Calculated properties

Task: estimate the r2SCAN result for Au2CuSnTe4 (gold copper tin telluride) in I-42m.
Answer: calculated band gap 0.00 eV

Q: What does PBEsol give for intermetallic Fe2Pt3Ni2 in Cm ((010)-plane biaxial strain: -3%)?
A: The longest distance from Fe to its first shell of neighbours is 2.757 Å and the strain normal to the (010) plane is 3.163 %.

Task: estimate the SevenNet-l3i5 (machine-learned potential) result for intermetallic Rh3Ni3Cu in Cm.
Answer: volume 12.6 Å³ per atom

Q: What does r2SCAN give for Ca3ScNSb2 in Immm (ε_[010] = -0.5%, uniaxial)?
A: The energy relative to the unstrained cell is 0.271 meV/atom and the uniaxial stress, positive in tension is -0.654 GPa.

Task: estimate the r2SCAN result for CuNbO3 (copper niobium oxide) in C2/m (ε_[001] = +1%, uniaxial).
Answer: volume 13.8 Å³ per atom
Experiment gives unstrained CuNbO3 (C2/m) a volume of 13.54 Å³/atom (diffraction).

Task: estimate the TM result for NiPtSi2 (nickel platinum silicide) in Pmc21.
Answer: density of states within about 0.2 eV of the Fermi level 0.229 states/eV per atom

Task: estimate the HSE12 result for TiZr2C2 (titanium zirconium carbide) in Immm ((001)-plane biaxial strain: +2%).
Answer: volume 14.6 Å³ per atom

Task: estimate the PET-OMat-S (machine-learned potential) result for intermetallic Ni3AgSn3 in Cm.
Answer: volume 17.6 Å³ per atom

Q: What does SevenNet-0 (machine-learned potential) give for Sc4PdPt2Ga in R-3m (+0.75% uniaxial strain along [0001])?
A: The energy relative to the unstrained cell is 0.144 meV/atom and the uniaxial stress, positive in tension is 0.338 GPa.

Q: What does vdW-DF-C09 give for intermetallic CdTa2Mo in P4/mmm?
A: The volume is 17.6 Å³ per atom.

Task: estimate the PBEsol+DMFT result for Li3CrO8 (lithium chromium oxide) in I-42m.
Answer: largest lasting moment of a d shell in the paramagnet 1.096 μB and largest instantaneous moment of a d shell 1.825 μB

Q: What does HISS give for intermetallic MnCoPd2Ni2 in P2/m (ε_[010] = +1.5%, uniaxial) (remark: doubtful: it relaxed to a cell whose proportions differ from the given one's by over 8%)?
A: The volume is 13.9 Å³ per atom.

Q: What does PBEsol give for Cd3ZnSe4 (cadmium zinc selenide) in C2/m?
A: The energy of formation is -0.44 eV per atom.

Q: What does r2SCAN give for In4GaSb5 (indium gallium antimonide) in I-4?
A: The shear modulus (Hill average) is 24.21 GPa, the Young's modulus (Hill average) is 61.55 GPa, the elastic constant C11 is 72.16 GPa, the elastic constant C12 is 28.50 GPa, the elastic constant C13 is 33.92 GPa and the elastic constant C33 is 67.06 GPa.

Task: estimate the LDA result for intermetallic VCo in Pm-3m (ε_[111] = +3%, uniaxial).
Answer: density of states within about 0.2 eV of the Fermi level 1.490 states/eV per atom, mean Fermi velocity 2.388 10⁵ m/s, spin polarisation near the Fermi level 29.37 %, largest spin moment on one atom 1.064 μB, magnetocrystalline anisotropy (positive for an easy axis) 0.000 meV/atom and magnetocrystalline anisotropy per volume (positive for an easy axis) 0.000 MJ/m³

Q: What does PET-MAD-S 1.6 (machine-learned potential) give for intermetallic Cu3AuAg2Zn8 in Pm (remark: doubtful: the cell's symmetry or starting geometry may have kept it from a lower structure)?
A: The volume is 14.7 Å³ per atom.